Calculated properties

monoclinic Bi2Si2O7 (C2/m, no. 12)
functional: r2SCAN
V/N: 13.9 A^3/atom

triclinic C8H20Cu2I2N4S4 (P-1, no. 2)
functional: r2SCAN+D3(BJ)
V/N: 12.1 A^3/atom
measured: volume 12.75 Å³/atom (296 K, diffraction)

cubic Fr2NiF6 (Fm-3m, no. 225), +1.5% biaxial strain in the (001) plane
functional: PBEsol
V/N: 20.6 A^3/atom

orthorhombic MnFeCoNi (Pmmm, no. 47), at 3 GPa
functional: MACE-MPA-0 (machine-learned potential)
V/N: 11.3 A^3/atom

monoclinic C6H9N3S2 (P2_1, no. 4), +1.2% biaxial strain in the (001) plane
functional: r2SCAN+D3(BJ)-ATM
V/N: 12.0 A^3/atom

simple cubic P
functional: LDA
V/N: 14.0 A^3/atom
measured: P (Cmce): volume 19.03 Å³/atom (293 K, diffraction)

monoclinic ordered Hg0.5Cd0.5S0.5Te0.25Se0.25 (Cm, no. 8), R3m order
functional: r2SCAN
V/N: 29.0 A^3/atom

tetragonal ScCr4C4 (I4/m, no. 87), +0.5% uniaxial strain along [110]
functional: PBEsol
V/N: 9.9 A^3/atom

hexagonal Ti2Sn (P6_3/mmc, no. 194), -1.5% uniaxial strain along [11-20]
functional: HISS
V/N: 17.6 A^3/atom
measured: unstrained Ti2Sn (P63/mmc): volume 17.81 Å³/atom (diffraction)

orthorhombic ordered Ge2.5Si0.5C2 (Imm2, no. 44), at 9 GPa
functional: SevenNet-l3i5 (machine-learned potential)
V/N: 12.8 A^3/atom

InNi4 (Immm)
functional: r2SCAN
V/N: 12.4 A^3/atom

Ni2Au (P-3m1)
functional: r2SCAN-L
V/N: 13.5 A^3/atom

rhombohedral PbSnO3 (R3c, no. 161)
functional: PBEsol
remark: doubtful
V/N: 13.6 A^3/atom
measured: PbSnO3 (Fd-3m): volume 15.39 Å³/atom (diffraction)

orthorhombic CaLi4P2 (Cmmm, no. 65)
functional: r2SCAN+D3(BJ)
V/N: 17.3 A^3/atom

rhombohedral PtNi2Ge4 (R-3m, no. 166), +1.2% biaxial strain in the (0001) plane
functional: LDA
V/N: 15.0 A^3/atom

trigonal Po (P3_221, no. 154)
functional: r2SCAN
V/N: 38.8 A^3/atom
measured: Po (Pm-3m): volume 37.43 Å³/atom (283 K, diffraction)

monoclinic KBe2F5 (C2, no. 5), -0.5% uniaxial strain along [001]
functional: PBEsol
V/N: 13.3 A^3/atom

SrN6 (P21/m), +1% uniaxial strain along [100]
functional: PBEsol
V/N: 14.1 A^3/atom

orthorhombic Ba3ZnAlSn2 (Imm2, no. 44)
functional: HISS+SOC
V/N: 35.6 A^3/atom

orthorhombic CuHg2GaSe4 (Fmm2, no. 42)
functional: PET-OMat-S (machine-learned potential)
V/N: 26.4 A^3/atom

monoclinic Au4AgAl (C2/m, no. 12)
functional: PBEsol
V/N: 16.5 A^3/atom

pyrochlore-type In2Si2O7, +1% biaxial strain in the (001) plane
functional: MACE-MPA-0+D3(BJ) (machine-learned potential)
V/N: 9.8 A^3/atom
measured: unstrained In2Si2O7 (C2/m): volume 11.89 Å³/atom (300 K, diffraction)

monoclinic Ti3Co2Ni (C2/c, no. 15), -1.5% uniaxial strain along [001]
functional: MACE-MPA-0 (machine-learned potential)
V/N: 13.5 A^3/atom

CeAu4ZnGa (P4/nmm)
functional: PET-OMat-S (machine-learned potential)
V/N: 19.8 A^3/atom